When MnCoF₆ in R3̄, no. 148 is calculated with r2SCAN+U, the ΔHf is -2.49 eV per atom.
We ran DFT (r2SCAN) on TaGaRa₂O₆ in Fm3̄m, no. 225 and found that its crystallographic density Dx is 9.71 g/cm3, its ΔE vs. competing phases is 31 meV atom⁻¹ and its cohesive energy (E_coh) is 5.96 eV per atom.
When ScBO3 in R32 is calculated with DFT (r2SCAN), the V/N is 10.5 Å^3/atom. In the lab, ScBO3 (R-3c) shows a volume of 9.93 Å³/atom (diffraction).
We ran DFT (PBE) on bismuth oxide in Cmc2₁, no. 36 and found that its theoretical smallest valence-to-conduction band separation at the same k-point is 1.82 eV. In the lab, Bi2O3 (β, tetragonal, P-421c) shows a band gap of 2.58 eV.
When ScMgCu in P-62m (no spin) is calculated with DFT (r2SCAN), the crystallographic density Dx is 3.95 g/cm3, the cohesive energy (E_coh) is 3.36 eV per atom and the Fermi-level density of states is 0.835 per eV per atom.
We ran hybrid DFT (HSE06) on Th₄AsP₂ in I4̄2d, no. 122 and found that its theoretical band gap Eg is 0.00 eV.
We ran r2SCAN+U on Sr2CoSi2O7 in P-421m and found that its ΔHf is -3.02 eV per atom.
When Ni₃CoCrB₅ in Amm2, no. 38 is calculated with DFT (r2SCAN), the ΔHf is -0.28 eV per atom.
We ran hybrid DFT (HSE06) on TiZrSe₄ in P2/m, no. 10 and found that its theoretical band gap Eg is 0.41 eV.
We ran DFT (r2SCAN) on NiTlCl₃ in P6₃/mmc, no. 194 and found that its crystallographic density Dx is 5.13 g/cm3, its ΔE vs. competing phases is -16 meV atom⁻¹ and its cohesive energy (E_coh) is 3.26 eV per atom.
We ran DFT (r2SCAN) on CaCu4Au in F-43m and found that its V/N is 14.8 Å^3/atom.
When spinel Co2TiO4 in Fd-3m is calculated with r2SCAN+U, the largest local moment is 2.61 μ_B, the magnetization is 0.93 T and the FM stabilisation energy against the most favourable competing order is 2 meV per magnetic atom. Experimentally, Co2TiO4 (alloy, Fd-3m) has an ordered moment of 2.11 μB (for Co, 1.6 K, neutron powder diffraction).